Calculated properties

rhombohedral Hf2C (space group R-3m) / LDA / volume 15.6 Å³ per atom
hexagonal BaPdAs (space group P-6m2) / r²SCAN-L / volume 26.4 Å³ per atom
tetragonal CoRh3Sn8 (space group P422) / MACE-MPA-0 (machine-learned potential) / volume 19.8 Å³ per atom
n = 3 Ruddlesden–Popper Sr4Ti3O10, -1.6% (110) biaxial strain / r2SCAN / volume 12.3 Å³ per atom
cubic Pd3In (space group Pm-3m), +1% [001] uniaxial strain / PBEsol / volume 15.7 Å³ per atom
W8NbMo (space group P-1), -1.5% biaxial strain in the (001) plane / PET-OMAD-S (machine-learned potential) / volume 15.6 Å³ per atom
tetragonal CaAuMnSi2 (space group I-4m2) / PBEsol / volume 17.4 Å³ per atom
trigonal TaNb4CN4 (space group P3m1) / MACE-MPA-0 (machine-learned potential) / volume 11.1 Å³ per atom
orthorhombic V3Cr2W7 (space group Immm), +1.2% (100) biaxial strain / PET-OMAD-S (machine-learned potential) / volume 14.4 Å³ per atom
AgHg2InSe4 (space group I-42m), -2% biaxial strain in the (001) plane / SCAN+rVV10 / volume 27.8 Å³ per atom
hexagonal Sc2O3 (space group P6_3/mmc) / MACE-MPA-0 (machine-learned potential) / volume 12.5 Å³ per atom; vs lab value: Sc2O3 (Ia-3): volume = 11.89 Å³/atom (296 K, diffraction)
trigonal AuGeAs (space group P3m1) / PBEsol / volume 18.7 Å³ per atom
tetragonal HfSiO4 (space group I-4m2) / r2SCAN / volume 11.2 Å³ per atom; vs lab value: HfSiO4 (I41/amd): volume = 10.73 Å³/atom (diffraction)
Cu3Au-type Pt3Sn, +1% (111) biaxial strain / SCAN / volume 15.9 Å³ per atom; vs lab value: unstrained Pt3Sn (Pm-3m): volume = 16.00 Å³/atom (diffraction)
monoclinic ordered GeS0.2Se0.2Te0.6 (space group Cm), -1% (001) biaxial strain / HSE06 / volume 25.1 Å³ per atom
Rh2Ga2Ge (space group P-3m1) / r2SCAN / volume 15.5 Å³ per atom